First-principles data

crystal & space group & case & experiment & method & remark & result \\
\hline
NaH$_3$N$_3$C$_3$O$_3$Cl & #160 & - & - & r2SCAN+D4 & - & lowest zone-center optical phonon frequency (negative if imaginary) 47.61 cm^-1; ⟨ε$_∞$⟩ 2.323; mean long-wavelength refractive index 1.524; birefringence (n$_e$ − n$_o$) -0.232 \\
Sc2TiMnAu8 & I4/mmm & - & - & r²SCAN & - & net magnetization 0.38 μ_B/atom \\
HfNb2Mo3N6 & P312 & - & - & LDA & - & density of electronic states g(E) within roughly 0.4 eV on either side of the Fermi level 0.364 states/eV per atom \\
CaMnCr$_4$Se$_8$ & #216 & - & - & r²SCAN & - & directional harmonic mean hole mass ⟨1/m$_h$*⟩⁻¹ 0.817 m_e; highest spin moment of any atom 4.441 μB \\
LaNi2P2 & I4/mmm & - & - & GGA-PBEsol & - & density of electronic states g(E) within roughly 0.2 eV on either side of the Fermi level 0.371 states/eV per atom; Voigt–Reuss–Hill shear modulus 85.29 GPa; E$_{Hill}$ 212.3 GPa; second-order elastic constant C$_{11}$ 268.2 GPa; second-order elastic constant C$_{12}$ 78.84 GPa; second-order elastic constant C$_{13}$ 96.52 GPa \\
Ti$_4$CN$_2$ & #139 & - & - & GGA-PBEsol & - & average volume per atom 10.8 Å³/atom \\
Sc2AsSe & P4/mmm & - & - & r²SCAN & - & average volume per atom 20.4 Å³/atom \\
CsKP$_2$O$_4$ & #5 & - & - & TASK & doubtful & directional harmonic mean hole mass ⟨1/m$_h$*⟩⁻¹ 3.628 m_e \\
RbLiSe & #129 & - & - & PET-OMat-S (machine-learned potential) & - & Voigt–Reuss–Hill shear modulus 13.37 GPa; E$_{Hill}$ 33.12 GPa; second-order elastic constant C$_{11}$ 40.71 GPa; second-order elastic constant C$_{12}$ 12.49 GPa; second-order elastic constant C$_{13}$ 13.69 GPa; second-order elastic constant C$_{33}$ 30.18 GPa \\
Sn$_7$Si & #160 & +1.5% equibiaxial strain in (11-20) & - & r²SCAN & without LO-TO splitting & top zone-centre optical mode 315 cm^-1 \\
germanium-III & - & -1.5% equibiaxial strain in (001) & unstrained Ge (P43212): volume = 20.45 Å³/atom (diffraction) & Tersoff (force field) & - & average volume per atom 21.5 Å³/atom \\
BeCu$_2$ & #139 & - & - & LAK & - & density of electronic states g(E) within roughly 0.2 eV on either side of the Fermi level 0.258 states/eV per atom \\